Calculated properties

Within WC, Ni3Se4 (space group Fd-3m) (+1.5% biaxial strain in the (001) plane) is found to have a calculated band gap of 0.00 eV. When unstrained Ni3Se4 (C2/m) is measured, the band gap is 0 eV (metallic, no gap).
Within DFT-PBEsol, Li4FeAs2 (space group Immm) is found to have a calculated band gap of 0.00 eV.
delafossite PtCoO2 (+2.25% shear strain between [1-100] and [0001]) was studied in SOGGA11, where its calculated band gap equals 0.00 eV. As measured, unstrained PtCoO2 (delafossite 3R, R-3m) has a band gap of 0 eV (metallic, no gap).
Within HSE06+D3(BJ), C9H3F2NO2S (space group C2/c) is found to have a calculated band gap of 3.79 eV.
Within WC, ordered Zn0.25Mg0.75S (space group P-43m) is found to have a calculated band gap of 3.26 eV.
Within hybrid DFT (HSE06), trirutile lithium hexafluorotitanate (at 6 GPa) is found to have a calculated band gap of 6.79 eV.
Within hybrid DFT (HSE06), Co4RhNiAl6 (space group Imm2) is found to have a calculated band gap of 0.00 eV.
Within OFR2, Co3Ga (space group Pm-3m) is found to have a calculated band gap of 0.00 eV.
Within hybrid DFT (HSE06), Sr2LiAuO4 (space group P4/mmm) is found to have a calculated band gap of 3.04 eV.
CaRuFeP2 (space group I-4m2) (on the lattice of SrRuFeP2) was studied in HSEsol, where its calculated band gap equals 0.00 eV.
SbN9 (space group R-3) (at 1 GPa) was studied in rev-vdW-DF2, where its calculated band gap equals 2.45 eV.
Sr4Hg3Ga (space group Pmm2) was studied in HISS, where its calculated band gap equals 0.00 eV.
AuCu2GeTe4 (space group I-42m) (+3% biaxial strain in the (001) plane) was studied in hybrid DFT (HSE06), where its calculated band gap equals 0.00 eV.
Within DFT-PBEsol, Ba2Pd2SeS3 (space group P-1) is found to have a calculated band gap of 0.28 eV.
Zn2Si2PSb2As (space group P1) (P1 order with 67% unlike pairs) was studied in DFT-PBEsol, where its calculated band gap equals 0.79 eV.
Fe5Co2Ni (space group I4/mmm) was studied in DFT (r2SCAN), where its calculated band gap equals 0.00 eV.